{"formula": "AsIn3PSb", "sg": "No. 25", "xc": "SevenNet-l3i5 (machine-learned potential)", "volume [Å³ per atom]": 30.7}
{"formula": "CGeSi5Sn", "sg": "No. 38", "xc": "PET-OMat-S (machine-learned potential)", "volume [Å³ per atom]": 18.5}
{"formula": "ordered YTa0.5Nb0.5O4", "sg": "No. 2", "xc": "r2SCAN", "volume [Å³ per atom]": 13.1}
{"formula": "FeOCl-type titanium nitride iodide", "xc": "PBE+D3(BJ)", "volume [Å³ per atom]": 20.4, "experiment": "volume = 20.68 Å³/atom (diffraction)"}
{"formula": "zinc blende Si0.5Ge0.5", "xc": "r2SCAN", "volume [Å³ per atom]": 21.3}
{"formula": "LaMg2O4Rb", "sg": "No. 123", "xc": "PBEsol", "volume [Å³ per atom]": 15.2}
{"formula": "Pt3Se4Te2", "sg": "No. 12", "xc": "PBE+D3(BJ)", "volume [Å³ per atom]": 21.4}
{"formula": "ordered K0.8Na0.2Cl", "sg": "No. 71", "xc": "PET-OMAD-S (machine-learned potential)", "volume [Å³ per atom]": 28.8}